Calculated properties

With r2SCAN+rVV10, we obtain for LiHo(CN2)2 (Pnma) a bulk elastic modulus of 49 GPa.
With DFT-r2SCAN, we obtain for Sc2MgC (P-3m1) a bulk elastic modulus of 69 GPa.
Calculations on K2PtF6 (P-3m1) with DFT-r2SCAN yield a bulk elastic modulus of 33 GPa.
With r2SCAN+rVV10, we obtain for CuBe2AsS (P4/nmm) a bulk elastic modulus of 46 GPa.
With DFT-PBE, we obtain for ReO2 (P42/mnm) a bulk elastic modulus of 298 GPa.
With r2SCAN+rVV10, we obtain for PbBiO2I (P4/mmm) a bulk elastic modulus of 53 GPa. In experiments on PbBiO2I (tetragonal Sillen X, I4/mmm), the bulk modulus is 43 GPa (powder, 300 K, high-pressure synchrotron XRD).
Calculations on TiAsSe (Immm) with r2SCAN+rVV10 yield a bulk elastic modulus of 107 GPa.
With DFT-r2SCAN, we obtain for ScAlGe (Cmcm) a bulk elastic modulus of 96 GPa.
Calculations on BaMgGe (P4/nmm) with DFT-r2SCAN yield a bulk elastic modulus of 35 GPa.
With DFT-r2SCAN, we obtain for Sr3PbO4 (Pm-3m) a bulk elastic modulus of 96 GPa.
Calculations on CuZnAsSe4 (I-4) with r2SCAN+rVV10 yield a bulk elastic modulus of 48 GPa.
With DFT-r2SCAN, we obtain for LiLuSi (P-62m) a bulk elastic modulus of 69 GPa.
Calculations on Li3Sr2CaAs3 (P-6m2) with DFT-r2SCAN yield a bulk elastic modulus of 44 GPa.
With DFT-PBE, we obtain for Sm2ZrN3 (P-3m1) a bulk elastic modulus of 179 GPa.
With DFT-r2SCAN, we obtain for Sc3Ni2PdAl3 (P-62m) a bulk elastic modulus of 116 GPa.
Calculations on HT-K2LiAlF6 with DFT-r2SCAN yield a bulk elastic modulus of 52 GPa.
Calculations on Cs2Al2SiAs4 (Ibam) with r2SCAN+rVV10 yield a bulk elastic modulus of 33 GPa.
Calculations on B2 VRu (Pm-3m) with DFT-PBE yield a bulk elastic modulus of 243 GPa.
Calculations on ScCoBe (Cmcm) with DFT-r2SCAN yield a bulk elastic modulus of 116 GPa.
Calculations on Co2RhSn3 (Cmmm) with DFT-r2SCAN yield a bulk elastic modulus of 145 GPa.
Calculations on rock-salt CdSe with DFT-r2SCAN yield a bulk elastic modulus of 70 GPa. Experimentally, it has a bulk modulus of 74 GPa (6-coordinate, high-pressure phase).
With DFT-r2SCAN, we obtain for Sr2P2S6 (P2_1/c) a bulk elastic modulus of 32 GPa.
Calculations on Sc2CuAl3 (R-3m) with DFT-r2SCAN yield a bulk elastic modulus of 100 GPa.
Calculations on ScBC (P6_3/mmc) with DFT-r2SCAN yield a bulk elastic modulus of 231 GPa.